First-principles data

Ag$_{8}$GeS$_{6}$ (Pna2$_{1}$) by DFT-PBE (remark: it relaxed far from the starting structure) => heat of formation -0.14 eV atom⁻¹; vs measured: formation enthalpy = -288 kJ/mol, or -0.199 eV per atom (at 298 K, by electromotive force measurements)
VAu$_{2}$ intermetallic (Cmcm) by DFT-PBEsol => atomic volume 15.8 Å^3/atom; vs measured: volume = 15.93 Å³/atom (diffraction)
CaWO4 (I41/a), on the r2SCAN structure by G0W0 from HSE06 => calculated electronic band gap 6.90 eV
Ca$_{3}$Fe$_{2}$O$_{12}$Si$_{3}$ garnet by PBE0 => atomic volume 11.0 Å^3/atom; vs measured: volume = 10.97 Å³/atom (293 K, diffraction)
gallium niobium sulfide GaNb$_{4}$S$_{8}$ (F-43m) by revPBE => Nb spin magnetic moment m$_{s}$ 0.00 μB
rock-salt NaF (Fm-3m), on the r2SCAN structure by r²SCAN with independent particles and r²SCAN's gap => electronic contribution to the dielectric constant 1.83; vs measured: electronic permittivity = 1.74
szomolnokite (FeSO4·H2O) (C2/c) by optB88-vdW => Fe spin magnetic moment m$_{s}$ 3.33 μB
lutetium nickel borocarbide (I4/mmm) by r²SCAN+D4 => heat of formation -0.57 eV atom⁻¹
NaSi3BO8 (P-1) by SCAN => G (polycrystalline average) 51.1 GPa, aggregate Young's modulus 125 GPa, isotropic Poisson ratio ν 0.228, single-crystal elastic constant C11 230 GPa, single-crystal elastic constant C12 15.3 GPa, single-crystal elastic constant C13 48.3 GPa
akimotoite (MgSiO3) (R-3) by DFT-PBE => atomic volume 9.1 Å^3/atom; vs measured: volume = 8.75 Å³/atom (diffraction)
wurtzite ZnS (P63mc) by HSEsol => heat of formation -0.97 eV atom⁻¹; vs measured: ZnS (zinc blende, F-43m): formation enthalpy = -49.2 kcal/mol (298 K)
tetragonal spinel lithium zinc niobate (P4$_{3}$22) by BLYP => atomic volume 11.7 Å^3/atom; vs measured: volume = 11.07 Å³/atom (293 K, diffraction)
CaZn2 (Imma) by vdW-DF-cx => unit cell dimension a 4.502 angstrom, cell length b 7.235 angstrom, cell length c 7.426 angstrom; vs measured: a = 4.591, b = 7.337, c = 7.667 Å (on the paper's own axes)
cesium terbium cadmium selenide CsTbCdSe$_{3}$ (Cmcm) by HSEsol (remark: 4f levels left out) => calculated electronic band gap 3.02 eV; vs measured: band gap = 2.6 eV (single crystal, (001) face)
La$_{3}$Ni intermetallic (Pnma) by DFT-r2SCAN => unit cell dimension a 7.104 angstrom, cell length b 10.273 angstrom, cell length c 6.686 angstrom
BiO$_{12}$P$_{3}$Pb$_{3}$ (Cc) by vdW-DF-cx => heat of formation -1.96 eV atom⁻¹